barium indium niobium oxide Ba4InNbO8 (I4_1/amd, #141) by r²SCAN => volume 17 Å³ per atom
VNi2Be (Fm-3m), no spin by r²SCAN => volume 11 Å³ per atom
4H-BaMnO3 (P6_3/mmc, #194) by GGA-PBE => volume 13 Å³ per atom [lab value: BaMnO3 (R-3m): volume = 12.93 Å³/atom (diffraction)]
AgV3Se6 (P-31m), no spin by r2SCAN+rVV10 => volume 20 Å³ per atom
manganese vanadium oxide MnVO4 (P-1, #2) by r2SCAN+U => volume 10 Å³ per atom
rubidium cobalt iodide Rb2CoI4 (P2_1/m, #11) by r2SCAN+rVV10 => volume 42 Å³ per atom [lab value: volume = 43.51 Å³/atom (diffraction)]
intermetallic VZn3 (Pm-3m, #221) by GGA-PBE => volume 14 Å³ per atom [lab value: volume = 14.24 Å³/atom (diffraction)]
intermetallic CoNi2Sn4 (C2/m, #12) by r²SCAN => volume 18 Å³ per atom
lithium titanium oxide Li2TiO3 (Cmc2_1, #36) by r²SCAN => volume 11 Å³ per atom [lab value: Li2TiO3 (C2/c): volume = 8.86 Å³/atom (diffraction)]
barium palladium phosphide BaPd4P4 (I4/mmm, #139), no spin by r2SCAN+rVV10 => volume 19 Å³ per atom
TlInSi2Se6 (P1, #1) by r2SCAN+rVV10 => volume 27 Å³ per atom
gallium titanium oxide Ga2Ti7O6 (C2/m, #12) by r2SCAN+rVV10 => volume 12 Å³ per atom
sodium strontium arsenide Na2SrAs2 (I4/mmm, #139) by HSEsol => volume 25 Å³ per atom
Ca(O2)2 (Cmmm, #65) by r²SCAN => volume 14 Å³ per atom
SBr2 (R-3, #148) by r2SCAN+D4 => volume 31 Å³ per atom
VCo3B6 (Amm2) by r²SCAN => volume 8 Å³ per atom
sodium manganese osmium oxide Na3Mn2OsO6 (Fddd, #70) by r²SCAN => volume 11 Å³ per atom
intermetallic ScTiAl4 (F-43m, #216) by r²SCAN => volume 17 Å³ per atom
barium holmium oxide Ba3Ho4O9 (R3, #146) by r²SCAN => volume 17 Å³ per atom [lab value: volume = 16.86 Å³/atom (diffraction)]
YMnPO (R-3m, #166) by r²SCAN => volume 17 Å³ per atom
KNiP3O9 (R3) by r²SCAN => volume 15 Å³ per atom [lab value: volume = 14.58 Å³/atom (diffraction)]
thallium mercury chloride TlHgCl3 (P3_121, #152) by r2SCAN+rVV10 => volume 28 Å³ per atom
Ca2Ga3Al (P3m1) by r²SCAN => volume 21 Å³ per atom
La2Y2N2S3 (C2/m, #12) by GGA-PBE => volume 23 Å³ per atom
CaSi2CN2 (P2_1, #4) by r²SCAN => volume 11 Å³ per atom
intermetallic Lu2Ni3Zn14 (R-3m, #166) by r²SCAN => volume 14 Å³ per atom
Nb3Ni4Ge2Sb2 (Pmm2, #25) by r²SCAN => volume 18 Å³ per atom
C15 ScIr2 (Fd-3m, #227) by GGA-PBE => volume 17 Å³ per atom [lab value: volume = 16.53 Å³/atom (diffraction)]
GePN3 (Cc) by r2SCAN+rVV10 => volume 12 Å³ per atom
sodium lithium rhodium hydride Na2LiRhH4 (I4/mmm, #139) by PBE0 => volume 11 Å³ per atom
mercury nitride Hg3N2 (R-3m, #166) by r2SCAN+D4 => volume 22 Å³ per atom
lithium europium nitride Li2EuN2 (P-3m1, #164) by r²SCAN => volume 12 Å³ per atom